First-principles data

PBE+U run on KFeSiO₄ in Pna2₁, No. 33 finished: volume = 16.1 Å³ per atom
WC run on zinc-blende InSb in F-43m, +2% uniaxial strain along [110] finished: volume = 34.6 Å³ per atom; vs observed: unstrained InSb (F-43m): volume = 33.98 Å³/atom (diffraction)
PET-OMat-S+D3(BJ) (machine-learned potential) run on ordered MoS₀.₂₅Se₁.₇₅ in P3m1, No. 156, (0001)-plane biaxial strain: -1% finished: volume = 19.2 Å³ per atom
GGA-PBE run on MgCd₂CuO₄ in P3m1, No. 156 finished: volume = 14.3 Å³ per atom
GFN1-xTB (tight binding) run on ordered GaP₀.₅As₀.₅ in F4̄3m, No. 216 finished: volume = 23.2 Å³ per atom
CHGNet 0.3.0 (machine-learned potential) run on NaAg3Li4S4 in P-43m, -1% biaxial strain in the (001) plane finished: volume = 18.5 Å³ per atom
PET-MAD-S 1.6 (machine-learned potential) run on body-centered cubic V, at a pressure of 5 GPa finished: volume = 12.9 Å³ per atom; vs observed: V (Im-3m) at ambient pressure: volume = 13.94 Å³/atom (diffraction)
GGA-PBEsol run on hexagonal close-packed Ca finished: volume = 40.8 Å³ per atom; vs observed: Ca (Fm-3m): volume = 43.63 Å³/atom (299 K, diffraction)